orthorhombic MoReS$_3$Se in Pmm2 (under uniaxial strain of +0.8% in the [010] direction) was studied in rev-vdW-DF2, where its lattice constant a equals 3.157 Å, its lattice constant b equals 12.60 Å, its lattice constant c equals 5.528 Å, its density equals 6.907 g/cm³, its mean distance to the nearest neighbour equals 2.423 Å and its shortest distance from Mo to its first shell of neighbours equals 2.397 Å. Within PBE+D3(BJ), orthorhombic BaZrTe$_6$ in Amm2 (-3% (001) biaxial strain) is found to have a lattice constant a of 4.182 Å, a lattice constant b of 4.196 Å, a lattice constant c of 26.43 Å, a density of 7.117 g/cm³, a mean distance to the nearest neighbour of 3.034 Å and a shortest distance from Zr to its first shell of neighbours of 2.966 Å. Within PBE, orthorhombic WFe$_2$B$_3$ in Amm2 is found to have a lattice constant a of 8.891 Å, a lattice constant b of 3.058 Å, a lattice constant c of 7.938 Å, a density of 10.10 g/cm³ and a mean distance to the nearest neighbour of 1.998 Å. Within PBE, orthorhombic Re$_3$B in Cmcm is found to have a lattice constant a of 2.903 Å, a lattice constant b of 9.395 Å, a lattice constant c of 7.344 Å, a density of 18.88 g/cm³, a mean distance to the nearest neighbour of 2.234 Å and a shortest distance from Re to its first shell of neighbours of 2.219 Å. As measured, Re3B (Cmcm) has a = 2.89, b = 9.313, c = 7.258 Å (diffraction, on the paper's own axes) and a density of 19.4 g/cm³. orthorhombic BaPbZr$_2$O$_6$ in Pmm2 (+2% (001) biaxial strain) was studied in r2SCAN, where its lattice constant a equals 4.273 Å, its lattice constant b equals 8.538 Å, its lattice constant c equals 4.165 Å, its density equals 6.809 g/cm³, its mean distance to the nearest neighbour equals 2.212 Å and its shortest distance from Ba to its first shell of neighbours equals 2.928 Å. Within r²SCAN+rVV10, trigonal GaBNP in P3m1 is found to have a lattice constant a of 2.574 Å, a lattice constant c of 9.191 Å, a density of 3.951 g/cm³ and a mean distance to the nearest neighbour of 2.030 Å. Within PBE+D3(BJ), rhombohedral WMoS$_4$ in R3m (+2% (0001) biaxial strain) is found to have a lattice constant a of 3.217 Å, a lattice constant c of 35.71 Å, a density of 6.351 g/cm³, a mean distance to the nearest neighbour of 2.417 Å, a shortest distance from S to its first shell of neighbours of 2.413 Å and a longest distance from S to its first shell of neighbours of 2.421 Å. tetragonal erbium orthoniobate in I4̄m2 ((001) plane strained biaxially by +4.5%) was studied in PBEsol, where its lattice constant a equals 4.173 Å, its lattice constant c equals 10.29 Å, its density equals 6.009 g/cm³, its mean distance to the nearest neighbour equals 2.029 Å, its shortest distance from O to its first shell of neighbours equals 1.932 Å and its longest distance from O to its first shell of neighbours equals 2.182 Å.